* NaSnAs [P3m1]: PET-OMat-S+D3(BJ) (machine-learned potential) mean atomic volume 26 Å³/atom
* 2H-molybdenum(IV) telluride: LDA mean atomic volume 24 Å³/atom [lab value: volume 24.96 Å³/atom (diffraction)]
* zirconium diphosphide [No. 191]: HSE mean atomic volume 16 Å³/atom [lab value: ZrP2 (Pnma): volume 16.69 Å³/atom (diffraction)]
* lutetium orthoniobate [No. 216]: HSE mean atomic volume 31 Å³/atom
* strontium lead telluride (Sr4PbTe5) [No. 87]: MACE-MPA-0 (machine-learned potential) mean atomic volume 37 Å³/atom
* barium zinc oxide [No. 152]: r2SCAN+D3(BJ) mean atomic volume 17 Å³/atom [lab value: volume 17.00 Å³/atom (diffraction)]
* BeZnGeTe4 [I-4]: PET-MAD-S 1.6 (machine-learned potential) mean atomic volume 29 Å³/atom
* CaZrGe2O7 [No. 5]: LDA mean atomic volume 13 Å³/atom